Calculations on Ga2SeTe in No. 160 (-1.5% isotropic strain within the (0001) plane) with LDA yield a volume of 26 Å³ per atom. With PBEsol, we obtain for Ru3Rh2Al5 in P4/mmm (-2% biaxial strain in the (100) plane) a volume of 13 Å³ per atom. With PBEsol, we obtain for KLiO6Ta2 in No. 146 a volume of 12 Å³ per atom. With PET-OMat-S (machine-learned potential), we obtain for Ag7Cu3Pd2Sn4 in No. 6 (-1.2% [001] uniaxial strain) a volume of 18 Å³ per atom. With PBE, we obtain for Ge2MoRuSi2 in No. 38 a volume of 14 Å³ per atom. With RPBE, we obtain for Cu a volume of 12 Å³ per atom. In the lab, it shows a volume of 11.60 Å³/atom (diffraction). With PBE, we obtain for AgAlCu2 in No. 216 a volume of 14 Å³ per atom. Calculations on AlGaIn2O6 in No. 187 (+2.4% [0001] uniaxial strain) with SevenNet-l3i5 (machine-learned potential) yield a volume of 12 Å³ per atom. Calculations on ZnAl in R-3m (+3% biaxial strain in the (0001) plane) with LDA yield a volume of 15 Å³ per atom. With PBEsol, we obtain for GePd4Si3 in No. 4 a volume of 15 Å³ per atom. Calculations on Mg3O5Zn2 in No. 166 with rigid-ion Morse (force field) yield a volume of 9 Å³ per atom. With PET-OMat-S (machine-learned potential), we obtain for MgNbO6Ta in No. 113 (-3.6% isotropic strain within the (001) plane) a volume of 11 Å³ per atom. Calculations on AlGa2InP4 in No. 156 (P3m1 configuration, 10% heteroatomic pairs) with PET-OMat-S (machine-learned potential) yield a volume of 22 Å³ per atom. With PBEsol, we obtain for HgLuV in No. 42 (-2% isotropic strain within the (010) plane) a volume of 20 Å³ per atom. With PET-OMat-S+D3(BJ) (machine-learned potential), we obtain for InN6Sc2Y3 in No. 10 (+0.75% [100] uniaxial strain) a volume of 13 Å³ per atom. Calculations on HgMg3S3Se in No. 156 with MACE-MPA-0 (machine-learned potential) yield a volume of 25 Å³ per atom. Calculations on NbO6Sr2Ti in No. 123 with PBE yield a volume of 13 Å³ per atom. Calculations on MgS3Ti in No. 1 with MACE-MPA-0 (machine-learned potential) yield a volume of 20 Å³ per atom. Calculations on CoLi6MnN4 in No. 23 with WC (remark: doubtful) yield a volume of 9 Å³ per atom. Calculations on C3GePb4 in No. 115 (at p = 2 GPa) with r2SCAN yield a volume of 21 Å³ per atom. Calculations on TiMo5 in P4/mmm (-1% uniaxial strain along [100]) with CHGNet 0.3.0 (machine-learned potential) yield a volume of 16 Å³ per atom. With PET-OMat-S (machine-learned potential), we obtain for C2CuInO6 in No. 148 (at p = 1.5 GPa) a volume of 11 Å³ per atom. Calculations on C2NbSi in No. 156 with MACE-MPA-0 (machine-learned potential) yield a volume of 12 Å³ per atom. Calculations on ScAlO3 in Imma with rigid-ion Morse (force field) yield a volume of 10 Å³ per atom. In the lab, ScAlO3 (Pnma) shows a volume of 9.30 Å³/atom (283 K, diffraction).